Crystal	Space group	Case	Functional	Remark	K0 [GPa]	measured
hexagonal CoPtCu₆	P6̄m2	-	EAM (force field)	-	145	-
monoclinic Ga₂Sb₂Se₃Te₃	P2/m	-	rVV10	-	36	-
monoclinic La₄NbAs₂Te	P2/m	-	HSE06	doubtful: the run may have ended in a false, metastable or unconverged electronic or spin state	57	-
orthorhombic MgAgZn₂S₄	Ama2	-	PBEsol	-	69	-
WRu8	I4/mmm	-	PBEsol	-	339	-
cubic AgMnF₃	Pm3̄m	-	PET-OMat-S (machine-learned potential)	-	71	-
rhombohedral Cs₃RhF₆	R3̄	-	PET-MAD-S 1.6 (machine-learned potential)	-	35	-
hexagonal CaYSe₂	P6₃/mmc	-	r2SCAN	-	64	-
tetragonal Rb₂SrCdAs₂	P4̄m2	-	PET-OMAD-S (machine-learned potential)	-	23	-
tetragonal Y₂IrCo	P4/mmm	-	PET-OMat-S (machine-learned potential)	-	108	-
tetragonal Co₅NiCu	I4mm	-	EAM (force field)	-	168	-
tetragonal Y₄CGa₂	I4/mmm	-	SevenNet-l3i5 (machine-learned potential)	doubtful: it relaxed to a cell whose proportions differ from the given one's by over 8%	68	-
trigonal CsLiIn₄Bi₂	P3m1	-	MACE-MPA-0 (machine-learned potential)	-	15	-
cubic MgNbCu₂	Fm3̄m	-	LDA	-	158	-
tetragonal In₂PAs	P4̄m2	-	r2SCAN	-	63	-
tetragonal Cu₇Pb	I4/mmm	on the lattice of Fe7Pb	EAM (force field)	-	137	-
Ni2AgCuSn4	P-3m1	-	PBEsol	-	104	-
tetragonal AgHg₂GaS₄	I4̄2m	-	PET-MAD-S 1.6 (machine-learned potential)	-	58	-
Mg2AgAlS4	Aem2	-	PET-MAD-S 1.6 (machine-learned potential)	-	62	-
cubic UPt₂In	Fm3̄m	-	MACE-MPA-0 (machine-learned potential)	not the ground state	124	-
rhombohedral BaSrSbBr	R3m	-	HSE06	-	22	-
triclinic Zn₂Ge₂AsP₂Sb	P1	-	PET-MAD-S 1.6 (machine-learned potential)	-	66	-
hexagonal Zr₄GeC₂Se	P6̄m2	-	r2SCAN	-	154	-
rhombohedral Lu₂NO	R3̄m	-	SevenNet-l3i5 (machine-learned potential)	-	182	-
chalcopyrite CdGeAs2	I-42d	-	MACE-MPA-0 (machine-learned potential)	-	54	bulk modulus = 69.9 GPa (from the measured elastic constants of Hailing et al. 1982)
monoclinic Li₂MgY₃S₆	C2/m	-	r2SCAN	-	64	-
triclinic InGaAlSb₃	P1	P1 order	SevenNet-0 (machine-learned potential)	-	35	-
cubic BaSrHgGe	F4̄3m	-	BEEF-vdW	-	29	-
monoclinic ZnAl₂ZrN₄	Pm	-	MACE-MPA-0+D3(BJ) (machine-learned potential)	-	170	-
triclinic HfPtSe₄	P1	-	MACE-MPA-0+D3(BJ) (machine-learned potential)	-	38	-
trigonal Ta₂MoAl₈Ni	P3m1	-	PET-OMat-S (machine-learned potential)	-	134	-
tetragonal Al₂PAs	P4/mmm	-	PBEsol	-	99	-